{"compound": "WN", "space_group": "P63/mmc", "method": "PBE", "density of states within about 0.2 eV of the Fermi level [states/eV per atom]": 0.397, "mean Fermi velocity [10⁵ m/s]": 8.003}
{"compound": "InCuGaO4", "space_group": "R3m", "system": "7.5 GPa", "method": "PBEsol", "density of states within about 0.2 eV of the Fermi level [states/eV per atom]": 0.307, "spin polarisation near the Fermi level [%]": -84.61, "largest spin moment on one atom [μB]": 0.619}
{"compound": "InBC", "space_group": "P-6m2", "method": "r2SCAN", "density of states within about 0.2 eV of the Fermi level [states/eV per atom]": 0.226, "mean Fermi velocity [10⁵ m/s]": 7.675}
{"compound": "InCuAg", "space_group": "Imma", "method": "PW91", "density of states within about 0.2 eV of the Fermi level [states/eV per atom]": 0.325}
{"compound": "β-RuNb", "method": "TPSS", "density of states within about 0.2 eV of the Fermi level [states/eV per atom]": 1.509, "mean Fermi velocity [10⁵ m/s]": 3.509}
{"compound": "β-MnNi", "system": "at the lattice parameters of NiGa", "method": "PBE", "density of states within about 0.2 eV of the Fermi level [states/eV per atom]": 0.759, "mean Fermi velocity [10⁵ m/s]": 3.263, "spin polarisation near the Fermi level [%]": -63.19, "largest spin moment on one atom [μB]": 3.524, "Drude plasma energy (mean over directions) [eV]": 5.413, "resistivity times mean free path, ρλ (mean over directions) [10⁻¹⁶ Ω m²]": 8.150}
{"compound": "HgNa3", "space_group": "Fm-3m", "method": "PBEsol", "density of states within about 0.2 eV of the Fermi level [states/eV per atom]": 0.413, "mean Fermi velocity [10⁵ m/s]": 8.038}
{"compound": "Ni4GeSi3", "space_group": "Pm", "system": "-3% biaxial (001) strain at constant perpendicular cell length", "method": "PW91", "density of states within about 0.2 eV of the Fermi level [states/eV per atom]": 0.277}
{"compound": "Cd3PAs", "space_group": "Cmme", "method": "PBEsol", "density of states within about 0.2 eV of the Fermi level [states/eV per atom]": 0.213}
{"compound": "HfNbO4", "space_group": "R-3m", "method": "PBE", "density of states within about 0.2 eV of the Fermi level [states/eV per atom]": 0.966}
{"compound": "SnHgSTe", "space_group": "R3m", "method": "r2SCAN", "density of states within about 0.2 eV of the Fermi level [states/eV per atom]": 0.392, "mean Fermi velocity [10⁵ m/s]": 6.315}
{"compound": "AlFeLa2O6", "space_group": "P4/mmm", "method": "r2SCAN", "density of states within about 0.2 eV of the Fermi level [states/eV per atom]": 0.094, "spin polarisation near the Fermi level [%]": -35.80}
{"compound": "Ru9Rh", "space_group": "P-6m2", "system": "-3% biaxial strain in the (0001) plane", "method": "LAK", "density of states within about 0.2 eV of the Fermi level [states/eV per atom]": 0.775}
{"compound": "Ti2Co3Si4", "space_group": "P-3m1", "system": "at the lattice parameters of Co3V2Si4", "method": "PBEsol", "density of states within about 0.2 eV of the Fermi level [states/eV per atom]": 0.684}
{"compound": "PtVSSe3", "space_group": "P3m1", "system": "-4.5% biaxial (0001) strain at constant perpendicular cell length", "method": "PBE+D3(BJ)", "density of states within about 0.2 eV of the Fermi level [states/eV per atom]": 0.431, "spin polarisation near the Fermi level [%]": 44.55, "largest spin moment on one atom [μB]": 1.142, "energy relative to the unstrained cell [meV/atom]": 47.72, "mean in-plane stress, positive in tension [GPa]": -9.114}
{"compound": "MoO2Se", "space_group": "P4/mmm", "method": "PBE", "density of states within about 0.2 eV of the Fermi level [states/eV per atom]": 0.182, "mean Fermi velocity [10⁵ m/s]": 4.683, "shear modulus (Hill average) [GPa]": 71.66, "Young's modulus (Hill average) [GPa]": 183.3, "elastic constant C11 [GPa]": 456.8, "elastic constant C12 [GPa]": 34.72}
{"compound": "Pd2CoHf3Ge3", "space_group": "Amm2", "system": "+0.75% [010]/[100] shear strain", "method": "PBE", "density of states within about 0.2 eV of the Fermi level [states/eV per atom]": 0.591, "energy relative to the unstrained cell [meV/atom]": 0.261, "shear stress [GPa]": 0.674}
{"compound": "HfWSTe3", "space_group": "P3m1", "method": "optB88-vdW", "density of states within about 0.2 eV of the Fermi level [states/eV per atom]": 0.250}
{"compound": "Heusler InAu2Lu", "system": "under biaxial strain of -1.5% in the (001) plane", "method": "PBEsol", "density of states within about 0.2 eV of the Fermi level [states/eV per atom]": 0.396, "mean Fermi velocity [10⁵ m/s]": 8.857}
{"compound": "HfNi2Si2", "space_group": "I4/mmm", "system": "+1.6% biaxial strain in the (001) plane, other dimensions held", "method": "PBE", "density of states within about 0.2 eV of the Fermi level [states/eV per atom]": 0.517, "energy relative to the unstrained cell [meV/atom]": 7.405, "mean in-plane stress, positive in tension [GPa]": 5.471}
{"compound": "HfFe2SrO6", "space_group": "P4/mmm", "method": "PBEsol", "density of states within about 0.2 eV of the Fermi level [states/eV per atom]": 0.523, "spin polarisation near the Fermi level [%]": -60.46, "largest spin moment on one atom [μB]": 2.058}
{"compound": "Ga3Pd7", "space_group": "C2/m", "method": "PBE", "density of states within about 0.2 eV of the Fermi level [states/eV per atom]": 0.301}
{"compound": "NbFeS4", "space_group": "P-6m2", "method": "LDA", "density of states within about 0.2 eV of the Fermi level [states/eV per atom]": 0.719, "spin polarisation near the Fermi level [%]": -13.50, "largest spin moment on one atom [μB]": 1.269}
{"compound": "Pt4GeV", "space_group": "P-6m2", "method": "AM05", "density of states within about 0.2 eV of the Fermi level [states/eV per atom]": 0.951, "spin polarisation near the Fermi level [%]": 25.65, "largest spin moment on one atom [μB]": 0.802}
{"compound": "RhPtP2F2", "space_group": "P3m1", "system": "at 1.5 GPa", "method": "TPSS", "density of states within about 0.2 eV of the Fermi level [states/eV per atom]": 0.382}
{"compound": "Zr2Ta3C5", "space_group": "C2/m", "system": "+2.25% biaxial strain in the (001) plane, other dimensions held", "method": "PBEsol", "density of states within about 0.2 eV of the Fermi level [states/eV per atom]": 0.304, "energy relative to the unstrained cell [meV/atom]": 25.37, "mean in-plane stress, positive in tension [GPa]": 14.89}
{"compound": "NbSiC2", "space_group": "R3m", "method": "PBEsol", "density of states within about 0.2 eV of the Fermi level [states/eV per atom]": 0.461, "mean Fermi velocity [10⁵ m/s]": 3.394}
{"compound": "AuO2 (gold dioxide)", "space_group": "I41/amd", "method": "LDA", "density of states within about 0.2 eV of the Fermi level [states/eV per atom]": 0.403, "energy relative to the Cmcm structure [meV/atom]": 29.09}
{"compound": "hexagonal close-packed zinc", "method": "r2SCAN", "density of states within about 0.2 eV of the Fermi level [states/eV per atom]": 0.173, "mean Fermi velocity [10⁵ m/s]": 15.16}
{"compound": "TaScLi2", "space_group": "Pmm2", "system": "uniaxial ε_[100] = +1.5%, ε_⊥ = 0", "method": "PBE", "remark": "doubtful: the average over energy may be far from the value at the Fermi level itself, and can even change the other way", "density of states within about 0.2 eV of the Fermi level [states/eV per atom]": 0.759}
{"compound": "AlB2-type magnesium diboride", "method": "PW91", "density of states within about 0.2 eV of the Fermi level [states/eV per atom]": 0.235, "mean Fermi velocity [10⁵ m/s]": 8.291, "Drude plasma energy (mean over directions) [eV]": 7.014, "Drude plasma energy (in the basal plane) [eV]": 7.126, "Drude plasma energy (along c) [eV]": 6.783, "resistivity times mean free path, ρλ (mean over directions) [10⁻¹⁶ Ω m²]": 9.105, "expt.": "plasma energy = 6.3 eV (in the basal plane, 295 K, ellipsometry and reflectivity), plasma energy = 6.3 eV (roughly, along c, from the spectral weight below 1.7 eV, at room temperature, by ellipsometry and reflectivity, on a single crystal)"}
{"compound": "NiFe", "space_group": "P-6m2", "method": "r2SCAN", "density of states within about 0.2 eV of the Fermi level [states/eV per atom]": 0.741, "mean Fermi velocity [10⁵ m/s]": 3.740, "spin polarisation near the Fermi level [%]": -64.41, "largest spin moment on one atom [μB]": 2.764, "expt.": "Fe0.5Ni0.5 (alloy, Fm-3m): ordered moment = 2.54 μB (single crystal, for Fe, 300 K, disordered, neutron scattering)"}